Within HSE06, Tl2HgSe4 in I-42d is found to have a calculated minimum direct band gap of 1.41 eV. Ag3TlS2 in P-3m1 was studied in HSE06, where its calculated minimum direct band gap equals 2.44 eV, its density ρ equals 5.79 g/cc and its energy relative to competing phases equals 37 meV atom⁻¹. Within HSE06, PtLi4N2 in Immm is found to have a calculated minimum direct band gap of 1.68 eV. Within HSE06, AgKO2 in Pmmm is found to have a calculated minimum direct band gap of 2.75 eV. Within HSEsol, Ag2S in Cmcm is found to have a calculated minimum direct band gap of 2.00 eV and a density ρ of 6.74 g/cc. Measurements on Ag2S (P21/c) find a band gap of 1.1 eV. Measurements on Ag2S (acanthite (Ag2S III, monoclinic), P21/c) find a density of 7.248 g/cm³ (298 K, X-ray diffraction). Sc2CI2 in R-3m was studied in HSE06, where its calculated minimum direct band gap equals 1.93 eV. Within PBE, Li2BrCl in P-4m2 is found to have a calculated minimum direct band gap of 5.17 eV. V5K2O10 in C2/m was studied in r2SCAN+U, where its calculated minimum direct band gap equals 0.66 eV. Within HSE06, ReBr2Cl2 in Fdd2 is found to have a calculated minimum direct band gap of 2.11 eV. InYSe3 in R3m was studied in HSE06, where its calculated minimum direct band gap equals 1.49 eV. CoCs2F6 in Fm-3m was studied in r2SCAN+U, where its calculated minimum direct band gap equals 2.31 eV. Within HSE06, Li2KP in R-3m is found to have a calculated minimum direct band gap of 1.37 eV. Within PBE, GaTlCl4 in I41/a is found to have a calculated minimum direct band gap of 4.07 eV. Cu3VO4 in C2/c was studied in HSE06, where its calculated minimum direct band gap equals 1.58 eV. In the lab, Cu3VO4 (I-42m) shows an optical gap of 1.17 eV (roughly, at an unstated temperature, by diffuse reflectance, on a powder). Within r2SCAN+rVV10, ReCl4 in Cmce is found to have a calculated minimum direct band gap of 0.86 eV. Within HSE06, CaAlF5 in C2221 is found to have a calculated minimum direct band gap of 9.63 eV. Ba2AuBi in I4/mmm was studied in HSE06, where its calculated minimum direct band gap equals 0.79 eV. Cs2TlTaS4 in I-42m was studied in HSE06, where its calculated minimum direct band gap equals 3.73 eV. AlBN2 in P21/c was studied in HSE06, where its calculated minimum direct band gap equals 4.75 eV. Within HSEsol, Ga2BaGeSe6 in P1 is found to have a calculated minimum direct band gap of 2.87 eV, a density ρ of 5.21 g/cc and an energy relative to competing phases of 7 meV atom⁻¹. Experiment gives Ga2BaGeSe6 (R3) a band gap of 2.38 eV. Experiment gives Ga2BaGeSe6 (trigonal, R3) a density of 5.201 g/cm³ (X-ray density). Within HSE06, TiLaRbO4 in P4/nmm is found to have a calculated minimum direct band gap of 4.22 eV and a density ρ of 5.38 g/cc. Within HSE06, LuCsTe2 in P63/mmc is found to have a calculated minimum direct band gap of 2.27 eV. Within HSE06, BiLuO2Cl2 in R3m is found to have a calculated minimum direct band gap of 4.49 eV. Mo2VCrO6 in R3 was studied in r2SCAN+U, where its calculated minimum direct band gap equals 1.62 eV.